DFT results

Li4SbVO6 [C2]; MACE-MPA-0 (machine-learned potential); cell volume per atom 9.7 A^3/atom
SiHfO4 [Cmmm]; PET-OMat-S (machine-learned potential); cell volume per atom 10.3 A^3/atom; vs expt.: SiHfO4 (I41/amd): volume = 10.73 Å³/atom (diffraction)
AlB2-type YB2, -2% (0001) biaxial strain; GGA-PBE; cell volume per atom 11.7 A^3/atom; vs expt.: unstrained YB2 (P6/mmm): volume = 11.98 Å³/atom (diffraction)
RhTaO4 [I41md]; PET-MAD-S 1.6 (machine-learned potential); cell volume per atom 11.2 A^3/atom